Calculated properties

Compound & Space group & Case & Theory & Remark & Result & measured \\
\hline
rhombohedral PbCdTe$_{2}$ & R$\bar{3}$m & - & DFT (PBEsol) & - & unit cell dimension a 4.406 angstrom; lattice parameter c 21.48 angstrom & - \\
bcc Nb & - & (111) surface, film 6.7 angstroms in thickness & DFT-LDA & doubtful: it includes the strain energy of another functional's geometry & E$_{surf}$ 2.68 J/m2 & Nb (Im-3m): mean surface energy 2.1 J/m² (high temperature, printed temperature unit doubtful) \\
orthorhombic AgInS$_{2}$ & - & (010) surface, film 12.3 angstroms in thickness & HSE06@PBE & - & E$_{vac}$ − E$_{CBM}$ 4.52 eV & - \\
monoclinic ordered BiSbSe$_{1.5}$Te$_{1.25}$S$_{0.25}$ & Pm & - & PET-MAD-S 1.6+D3(BJ) (machine-learned potential) & - & incompressibility 32 GPa & - \\
tetragonal PtCoAl & I4mm & - & DFT-LDA & doubtful: it includes the strain energy of another functional's geometry & formation energy -0.51 eV per atom & - \\
WTaSe3Te & P3m1 & neutral W vacancy, 24-atom cell, from the pure elements & SevenNet-0 (machine-learned potential) & doubtful: it includes the strain energy of another functional's geometry & formation energy 2.49 eV & - \\
monoclinic AgBi$_{2}$S$_{3}$Br & P2$_{1}$/m & (010) surface, film 4.0 angstroms in thickness & PBE+D3(BJ) & - & ionization potential (IP) 5.48 eV & - \\
MgZn2O3 & Cmc21 & neutral Zn-on-Mg antisite, 24-atom cell & DFT (PBE) & - & calculated widest gap in the density of states around E$_{F}$ 1.351 eV; calculated gap between the highest occupied and lowest unoccupied levels 1.351 eV & MgZn2O3 (alloy, P63mc): band gap 3.99 eV (film, optical transmission) \\
monoclinic Bi$_{3}$SbSe$_{3}$Te$_{3}$ & Pm & 2D sheet, 1-layer-thick film & PBE0@PBE & doubtful & E$_{vac}$ − E$_{CBM}$ 4.34 eV & - \\
Nb2SiC & P4/mmm & (110) surface, 9.7 Å film & DFT (PBE) & - & density of states within about 0.2 eV of the Fermi energy 0.522 states/eV per atom & - \\
BiTaS2Se2 & Cm & sheet, 1 layer & PBE+D3(BJ) & doubtful & work function 5.60 eV & - \\
orthorhombic MgGeN$_{2}$ & - & (100) surface, film 13.8 angstroms in thickness & r2SCAN+D3(BJ)-ATM & - & E$_{vac}$ − E$_{CBM}$ 3.17 eV & - \\
Pb5SeTe4 & C2/m & - & DFT (PBE) & - & θ$_{D}$ from the mean sound velocity 178.8 K & - \\
L10 FePt & P4/mmm & (110) surface, film 7.6 angstroms in thickness & WC & doubtful: it includes the strain energy of another functional's geometry & E$_{surf}$ 2.53 J/m2 & - \\
PtGe2 & Pnnm & (010) surface, 15.7 Å film & rSCAN & - & calculated band-gap energy 0.00 eV & bulk PtGe2 (Pnnm): band gap 0 eV (metallic, no gap) \\
trigonal ZrSeTe & P3m1 & 2D sheet, 2 monolayers & r2SCAN+D3(BJ) & - & ionization potential (IP) 5.00 eV & - \\